Computed values

crystal of Cu2O with sodium doping of 10^18 per cm³, thermally annealed at 400 °C following 1100 °C growth at anion share 1 under hydrogen at 10^0 bar / HSE06 with PBEsol spin-orbit and vibrational shifts (remark: hydrogen from H2 or its compound with the anion, whichever gives it the lower chemical potential) / acceptor energy level: 0.145 eV
LiPt [P-6m2, No. 187] / PBE / mass density: 12.03 g/cm3 / energy above the lowest-energy combination of other phases: -121 meV per atom / cohesive energy of the solid: 4.19 eV per atom / density of states at the Fermi energy: 0.31 per eV per atom
YMgGeCl [P3m1, No. 156], (11-20) face / r2SCAN / E_surf: 0.87 J/m²
Al46B2N48 doped with sulfur and strained to +1% / HSE (32% exact exchange) / mixing energy with respect to the strain-free binaries: 70 meV per cation
20 µm of 3C-GaInN2, doped to 5e15 cm⁻³ / PBEsol / formation energy with respect to the binary compounds: 55.7 meV per atom
PbSbF9 [R-3, No. 148] / optB86b-vdW / net magnetic moment μ: 0.00 μB per atom
InSnO2(BO3) [Cmc2_1, No. 36] / r2SCAN / hydrogenic donor binding energy: 72.10 meV / effective Bohr radius of a hydrogenic donor: 11.3 Å / static dielectric constant for point-charge screening: 8.9
AgCrO4 [Cmcm] / r2SCAN+U / volume: 14.2 Å³ per atom
Ca2CdN2 [I4/mmm, No. 139], (001) face / RPBE / energy of hydrogen adsorption with the revised Perdew–Burke–Ernzerhof (RPBE) functional: -0.24 eV
Ca2MgH2O2 [I4/mmm, No. 139] / r2SCAN+rVV10 / formation energy: -1.91 eV per atom
CaMgSi [Pnma, No. 62], (100) face / r2SCAN / E_surf: 0.91 J/m²
Al on Al(100), at 235 K and 0.1 ML/s / PBE hop and exchange barriers with kinetic Monte Carlo / fraction of atoms incorporated into the seed layer by exchange: 0.0 %
HfO2: monoclinic HfO2 with 1 Cu, 1 F and 1 H added, and 1 O removed, in charge state +1, structure 7be963 / our DFT code (PBEsol) / ΔE vs. initial structure: -1.92 eV
LuBi2O4Cl [P4/mmm, No. 123] / r2SCAN / net magnetic moment μ: 0.00 μB per atom
KTiS2 [R-3m, No. 166], (10-14) face / PBE / workfunction: 2.79 eV
Ti5Ta2C2N6 [P-1, No. 2] / r2SCAN / formation energy: -1.50 eV per atom
Rh4Ga5 [C2/m, No. 12], (010) face / PET-MAD, on a structure that it relaxed and DFT didn't / carbon adatom adsorption energy E_ad predicted by an ML potential on its own relaxed structure: 3.24 eV / MLIP adsorption energy of CH3 (MLIP-relaxed structure): 0.57 eV / adsorption energy difference E_ads(C) − E_ads(CH3) from MLIP relaxations: 2.67 eV
Zn4SiTe6 [P-42m, No. 111] / r2SCAN+rVV10 / net magnetic moment μ: 0.00 μB per atom
45 nm of Si with 4×10²⁰ cm⁻³ P on 1×10¹⁸ cm⁻³ In, after 0.008 s at 1200 °C / VASP (LDA) / dopant drive-in distance: 8.21 nm / sheet resistivity: 109 Ω/sq / dopant profile abruptness at the junction: 1.07 nm/decade / N_active at the surface: 33.3 10¹⁹ cm⁻³
InAs–47% GaAs solid solution with 10^17.9 cm⁻³ Zn doping, grown at 700 °C (anion share 0.3) / VASP (PBEsol with hybrid band edges) / log₁₀ of the free-hole density n_h in cm⁻³: 17.84 / acceptor energy level: 0.0190 eV / log10 of the compensating charge concentration in cm⁻³: 13.56 / log10 of the solubility limit in cm⁻³: 19.71 / supersaturation of the dopant: -0.614 eV
LiBiMgCl6 [R3, No. 146] / r2SCAN+rVV10 / energy separation between the highest and second-highest valence bands at the VBM k-point: 0.57 eV / minimum energy separation to the next conduction band for states near the CBM: 0.82 eV / minimum splitting between the top two valence bands near the VBM: 0.37 eV
MnP-type IrSi / r2SCAN / formation energy: -0.73 eV per atom; vs lab value: formation enthalpy = -134 kJ/mol (298 K)
CsMoO2F3 [Imma] / r2SCAN / net magnetic moment μ: 0.00 μB per atom
Rb2Sn2O3 [P21] / r2SCAN+rVV10 / formation energy: -1.58 eV per atom
NaBrO3 [P213] / r2SCAN / volume: 14.8 Å³ per atom; vs lab value: volume = 15.09 Å³/atom (diffraction)
ZnO [R3m, No. 160], (11-20) face / learned potential, on a structure that it relaxed and DFT didn't / MLIP adsorption energy of OH (MLIP-relaxed structure): 1.74 eV
Sr2LuTaO6 [C2/m, No. 12] / r2SCAN / static ε_r: 30.5
CsBi2F7 [Pmmn, No. 59] / G0W0@r2SCAN / offset of the lowest direct bandgap above the fundamental bandgap in one-shot GW before excitonic corrections: 0.00 eV
delafossite CuGaO2 [R-3m] / r2SCAN+rVV10 / mass density: 6.33 g/cm3 / energy above the lowest-energy combination of other phases: -14 meV per atom / cohesive energy of the solid: 4.74 eV per atom; vs lab value: density = 6.034 g/cm³ (X-ray)
TiSnO3 [R-3c, No. 167] / r2SCAN / volume: 11.9 Å³ per atom
semi-Heusler MnCuSb / r2SCAN / mass density: 7.08 g/cm3 / energy above the lowest-energy combination of other phases: 28 meV per atom / cohesive energy of the solid: 3.35 eV per atom / density of states at the Fermi energy: 0.09 per eV per atom
griceite (LiF) / r2SCAN / hole self-trapping energy: 1.82 eV / separation between the STH level and the top of the valence band: 4.91 eV